## infinite-layer CuCaO2, [001]–[100] shear strain: +5.4%
BLYP results
density of states N(E) averaged over approximately E_F ± 0.2 eV: 0.191 states/eV per atom
average electron speed at the Fermi level: 6.374 10⁵ m/s
ΔE vs. the undeformed cell: 3.797 meV/atom
shear stress component: 1.797 GPa

## SnIn2GeO7 (Cm)
SG4 results
CBM effective mass: 0.23 m_0

## Sc3P2Bi (P63/mmc), -1.5% uniaxial strain along [0001]
hybrid DFT (HSE06) results
calculated bandgap: 0.00 eV

## Ni3GaVSe8 (R3m)
PET-OMat-S (machine-learned potential) results
Hill shear modulus: 23.49 GPa
polycrystalline Young's modulus (Hill): 61.11 GPa
elastic modulus C11: 99.62 GPa
elastic modulus C12: 37.95 GPa
elastic modulus C13: 26.64 GPa
elastic modulus C33: 82.36 GPa

## Al2Mg6Sr (P4/mmm), -0.75% (001) biaxial strain
DFT-PBEsol results
remark: doubtful
density of states N(E) averaged over approximately E_F ± 0.2 eV: 0.392 states/eV per atom

## Pb2CdTe3 (I4/mmm)
hybrid DFT (HSE06) results
heat of formation: -0.42 eV atom⁻¹

## Cd6SSe2Te3 (Pmm2)
hybrid DFT (HSE06) results
calculated bandgap: 1.42 eV

## Al8P3Sb5 (P3m1), same cell size and shape as Ga8P3Sb5
hybrid DFT (HSE06) results
calculated bandgap: 0.69 eV

## Sn2MnSe3S3 (Cm)
HISS results
maximum site-projected spin moment: 3.971 μ_B

## C3H20N4O10 (Fmm2), at 4 gigapascals
r2SCAN+D3(BJ) results
a-axis lattice constant: 6.458 Å
lattice parameter b: 15.44 Å
unit-cell edge length c: 10.41 Å
mass per unit volume: 1.743 g cm⁻³
⟨d_NN⟩: 1.089 Å
minimum first-shell distance around O: 0.976 Å
experiment: C3H20N4O10 (Fmm2): a = 7.192, b = 15.891, c = 10.491 Å (diffraction, on the paper's own axes)

## Cu3K2CsC6 (C2/m)
vdW-DF results
hole effective mass m_h* harmonically averaged over directions: 1.134 m_0

## AlCuAg2Sc4 (R-3m)
DFT (r2SCAN) results
density of states N(E) averaged over approximately E_F ± 0.2 eV: 0.730 states/eV per atom
Hill shear modulus: 36.69 GPa
polycrystalline Young's modulus (Hill): 96.71 GPa
elastic modulus C11: 147.0 GPa
elastic modulus C12: 70.27 GPa
elastic modulus C13: 49.09 GPa

## CdBe4Se2Te3 (R3m)
PET-OMat-S (machine-learned potential) results
remark: without LO-TO splitting
highest Γ-point phonon frequency: 539 cm⁻¹

## TaTi3C3 (Cmcm), +1.6% (010) biaxial strain
DFT-PBEsol results
density of states N(E) averaged over approximately E_F ± 0.4 eV: 0.378 states/eV per atom
ΔE vs. the undeformed cell: 9.016 meV/atom
mean biaxial stress (tension positive): 7.650 GPa

## Ga6Mg2N (Fm-3m)
DFT-PBEsol results
remark: doubtful
density of states N(E) averaged over approximately E_F ± 0.2 eV: 0.337 states/eV per atom

## PdZr6Se2 (P-62m)
hybrid DFT (HSE06) results
density of states N(E) averaged over approximately E_F ± 0.2 eV: 0.389 states/eV per atom

## RhNiF6 (R-3)
DFT-PBEsol results
mean atomic volume: 11.7 Å3/atom

## Ba4GeBr10 (I4/m)
AM05 results
CBM effective mass: 1.53 m_0

## Ni9InSn2 (P-6m2)
PET-OMat-S (machine-learned potential) results
elastic modulus C44: 70.71 GPa
ν_H: 0.417

## Ti3TaO8 (R-3)
hybrid DFT (HSE06) results
calculated bandgap: 0.00 eV

## Sc4TeSe5 (C2)
DFT-PBEsol results
mean atomic volume: 24.5 Å3/atom

## Sc7Ge2Te2 (Imm2), +1.5% uniaxial strain along [001], other dimensions held
DFT-PBEsol results
density of states N(E) averaged over approximately E_F ± 0.4 eV: 1.021 states/eV per atom
ΔE vs. the undeformed cell: 1.472 meV/atom
σ_uniaxial (tensile > 0): 1.705 GPa

## C2Cl4N3P (Cmcm), at 6 gigapascals
PET-MAD-S 1.6+D3(BJ) (machine-learned potential) results
remark: without LO-TO splitting
highest Γ-point phonon frequency: 1563 cm⁻¹

## ZnCaSrP2 (Cmc21)
AM05 results
heat of formation: -1.03 eV atom⁻¹